According to DFT (PBE), SrRuO<sub>3</sub> in I4/mcm ((001) in-plane biaxial strain of -1.6%) has a strain normal to the (001) plane of 1.399 %.

Experimentally, Ge (Fd-3m) at ambient pressure has a volume of 22.64 Å³/atom (298 K, diffraction). At the DFT-LDA level, Ge in C2/m (1.5 GPa) shows a volume of 17.7 Å³/atom.

According to PBE+D3(BJ), VSe<sub>2</sub> in P-3m1 has a net moment of 0.00 μB/atom.

At the SevenNet-l3i5 (machine-learned potential) level, LuInGa<sub>2</sub>O<sub>6</sub> in Cm shows a lowest optical phonon at the zone centre (negative if imaginary) of 81.71 cm⁻¹.

At the r2SCAN+rVV10 level, CrCl<sub>3</sub> in R-3 (with the lattice vectors of CrBr<sub>3</sub>) (remark: without LO-TO splitting) shows a top optical phonon of 346 cm-1.

At the WC level, ZrSi<sub>3</sub>O<sub>8</sub> in C2/m shows a theoretical smallest direct gap of 2.797 eV.

According to DFT-LDA, TiHf<sub>3</sub>C<sub>3</sub>N in R3m ((0001) in-plane biaxial strain of +1%) has a density of states within about 0.2 eV of the Fermi level of 0.194 states/eV per atom.

At the DFT (PBE) level, Ir2Cu3Al3 in P-6m2 (at 2 GPa) shows a lattice constant a of 4.208 Å, a lattice constant c of 7.654 Å, a density of 9.281 g/cm³, a mean distance to the nearest neighbour of 2.463 Å, a shortest distance from Cu to its first shell of neighbours of 2.429 Å and a longest distance from Cu to its first shell of neighbours of 2.735 Å.

According to PBE+D3(BJ), As<sub>4</sub>P<sub>3</sub>Cl<sub>3</sub> in Pc ((001) in-plane biaxial strain of +2.25%) has a lattice constant a of 3.764 Å, a lattice constant b of 10.19 Å, a lattice constant c of 13.16 Å, a density of 3.372 g/cm³, a mean distance to the nearest neighbour of 2.307 Å and a shortest distance from Cl to its first shell of neighbours of 2.249 Å.

According to DFT-LDA, ordered AlP<sub>0.5</sub>As<sub>0.5</sub> in R3m has a bulk modulus of 83 GPa.

According to DFT (PBEsol), ordered Sc<sub>0.5</sub>In<sub>0.5</sub>N in P3m1 has a bulk modulus of 139 GPa.

According to GFN1-xTB (tight binding), SiGe7 in Pmm2 has a theoretical band gap of 0.00 eV.

According to r2SCAN meta-GGA, ordered Ge<sub>0.25</sub>Si<sub>0.75</sub>O<sub>2</sub> in P3 has a lattice constant a of 5.054 Å, a lattice constant c of 8.720 Å, a density of 2.453 g/cm³ and a mean distance to the nearest neighbour of 1.618 Å.

At the DFT (PBEsol) level, InMnH<sub>3</sub> in R3m (remark: without LO-TO splitting) shows a top optical phonon of 1277 cm-1.

At the RPBE level, GeS in R3m (remark: doubtful: it relaxed to a cell whose proportions differ from the given one's by over 8%) shows a shear modulus (Hill average) of 14.43 GPa, a Young's modulus (Hill average) of 35.12 GPa, an elastic constant C11 of 80.79 GPa, an elastic constant C12 of 26.58 GPa and an elastic constant C13 of 17.75 GPa.

At the DFT (PBEsol) level, CsLaHf<sub>2</sub>Se<sub>6</sub> in P-6m2 shows a volume of 26.3 Å³/atom.